{"compound": "GeSb₂Se₄", "space_group": "#166", "method": "rVV10", "volume [Å³ per atom]": 26}
{"compound": "MoW₃S₂Se₆", "space_group": "#156", "method": "PBE+D3(BJ)", "lattice constant a [Å]": 3.247, "lattice constant c [Å]": 25.22, "density [g/cm³]": 8.548, "mean distance to the nearest neighbour [Å]": 2.493, "shortest distance from Mo to its first shell of neighbours [Å]": 2.413, "longest distance from Mo to its first shell of neighbours [Å]": 2.529}
{"compound": "ZrSi2N4", "space_group": "Pm", "system": "+1% uniaxial strain along [100]", "method": "PBE0", "computed band gap [eV]": 4.0}
{"compound": "Nb₂O₅", "space_group": "#139", "system": "at 2 GPa", "method": "CHGNet 0.3.0 (machine-learned potential)", "volume [Å³ per atom]": 19, "observed": "Nb2O5 (C2/c) at ambient pressure: volume 11.91 Å³/atom (diffraction)"}
{"compound": "thortveitite-type Mn₂P₂O₇", "space_group": "#12", "system": "+0.5% (100) biaxial strain", "method": "DFT (LDA)", "volume [Å³ per atom]": 11, "observed": "unstrained Mn2P2O7 (C2/m): volume 11.45 Å³/atom (diffraction)"}
{"compound": "Cd2AgZn", "space_group": "Fm-3m", "method": "PET-OMAD-S (machine-learned potential)", "lowest optical phonon at the zone centre (negative if imaginary) [cm⁻¹]": 95.70}
{"compound": "ordered MoSe₀.₅S₁.₅", "system": "nanosheet, -2.4% uniaxial strain along the shortest lattice vector", "method": "DFT-PBEsol", "computed smallest direct gap [eV]": 1.743}
{"compound": "ZrPbO₃", "space_group": "#99", "method": "MACE-MPA-0 (machine-learned potential)", "volume [Å³ per atom]": 15, "observed": "ZrPbO3 (Pbam): volume 14.25 Å³/atom (300 K, diffraction)"}
{"compound": "fcc Ag", "method": "DFT-PBE", "density of states within about 0.2 eV of the Fermi level [states/eV per atom]": 0.274, "mean Fermi velocity [10⁵ m/s]": 13.96, "shear modulus (Hill average) [GPa]": 27.51, "Young's modulus (Hill average) [GPa]": 74.99, "elastic constant C11 [GPa]": 110.8, "elastic constant C12 [GPa]": 81.13, "observed": "shear modulus 29 GPa (fcc), Young's modulus 75.8 GPa (298 K), C11 120 GPa (fcc, single crystal, 298 K), C12 93.7 GPa (single crystal, 300 K, adiabatic)"}
{"compound": "tetragonal HfO₂", "system": "-2% (001) biaxial strain", "method": "DFT (LDA)", "computed band gap [eV]": 4.5, "observed": "unstrained HfO2 (phase not stated): band gap 5.65 eV (indirect)"}
{"compound": "SnSSe", "space_group": "#11", "system": "-0.8% (100) biaxial strain", "method": "MACE-MPA-0+D3(BJ) (machine-learned potential)", "volume [Å³ per atom]": 24}
{"compound": "SbAlPAs", "space_group": "#160", "method": "PET-OMat-S (machine-learned potential)", "remark": "without LO-TO splitting", "highest zone-center phonon [cm⁻¹]": 434}
{"compound": "MoReS₂Se₂", "space_group": "#156", "method": "PBE+D3(BJ)", "density of states within about 0.2 eV of the Fermi level [states/eV per atom]": 0.478}
{"compound": "Sn₂ZnCdO₆", "space_group": "#146", "method": "DFT-PBE", "lattice constant a [Å]": 5.478, "lattice constant c [Å]": 14.70, "density [g/cm³]": 6.665, "mean distance to the nearest neighbour [Å]": 2.088}
{"compound": "CdZn3O4", "space_group": "Amm2", "method": "DFT-PBE", "remark": "doubtful: the gap is so narrow that the bands may be inverted", "hole mass (harmonic mean over directions) [m_e]": 0.181}
{"compound": "AlN", "system": "nanosheet", "method": "DFT-PBE", "computed band gap [eV]": 3.1}